Al3InP4 (Pc) by AK13 → computed widest DOS gap near the Fermi level EF 2.840 eV, computed E_LUMO − E_HOMO 2.840 eV
B3V (C2/m), neutral boron vacancy (Vac(B)) (7-fold site), cell size N_atoms = 24 by GGA-PBEsol → mean density of states in a window of roughly ±0.4 eV centred on EF 0.283 states/eV per atom
laitakarite (Bi4Se3), oxygen on the selenium site (O(Se)) (3-fold site), on 1 of 12 sublattice sites by HISS → computed E_LUMO − E_HOMO 0.000 eV
CrPt3 (P63/mmc) by MACE-MPA-0 (machine-learned potential) → atomic volume 15 Å3/atom; vs lab value: CrPt3 (Pm-3m): volume = 14.52 Å³/atom (diffraction)
N6Nb3Ta2V (P-6m2), lead on the niobium site (Pb(Nb)) (site 2 of 2), on 1 of 12 sublattice sites by GGA-PBEsol → substitution energy 6.9 eV
ClCu6InO8 (Fm-3m), neutral interstitial hydrogen atom (H(i)), cell size N_atoms = 32 by SG4 → mean density of states in a window of roughly ±0.4 eV centred on EF 0.451 states/eV per atom
Mg6Y6PdPtAg2Al2 (P-6) by SevenNet-0 (machine-learned potential) → C44 18.58 GPa, largest normal-mode wavenumber at the simulation cell's Brillouin-zone center 225.3 1/cm, mixing enthalpy with respect to P-6 Mg3Y3PtAgAl and P-6 Mg3Y3PdAgAl 0.642 meV per atom, Voigt-Reuss-Hill Poisson ratio ν_VRH 0.377, aggregate compressional wave velocity VP 3.748 km/s, shear sound speed (polycrystalline) 1.668 km/s
CoHfScZn(110) surface (P4mm), film 4.5 angstroms in thickness by HSE → work function Φ 3.9 eV
Sr2Pt4Zn3Al (P-4m2) by AM05 → mean density of states in a window of roughly ±0.4 eV centred on EF 0.348 states/eV per atom
MnPt2Zn8 (Immm) by SOGGA (remark: not the ground state; doubtful: it includes the strain energy of another functional's geometry) → enthalpy of formation -0.2 eV per atom
BaBeHP (P3m1) by rVV10+SOC → CBM effective mass 0.87 m_e
B4Mn, slab cut parallel to the (010) plane, slab thickness of about 11 Å by HISS (remark: doubtful) → mean density of states in a window of roughly ±0.2 eV centred on EF 0.082 states/eV per atom
Al2NP (Pmc21) by PET-OMAD-S+D3(BJ) (machine-learned potential) (remark: without LO-TO splitting) → highest phonon wavenumber at q = 0 (without LO–TO splitting) 677 1/cm
AlCoTiV, slab cut parallel to the (110) plane, t ≈ 8 Å, outermost Al atoms replaced with Zn by r²SCAN (remark: doubtful) → mean density of states in a window of roughly ±0.2 eV centred on EF 0.559 states/eV per atom, spin polarisation in the vicinity of the Fermi level 54.75 %, largest atomic spin magnetic moment 1.870 μB
Cs2HgSnTe4 (I-42m) by LDA → CBM effective mass 0.34 m_e
Ta2Mo3 (R-3m), neutral Mo vacancy (next to 4 Mo and 4 Ta), 35-atom cell by r²SCAN+SOC → mean density of states in a window of roughly ±0.4 eV centred on EF 0.592 states/eV per atom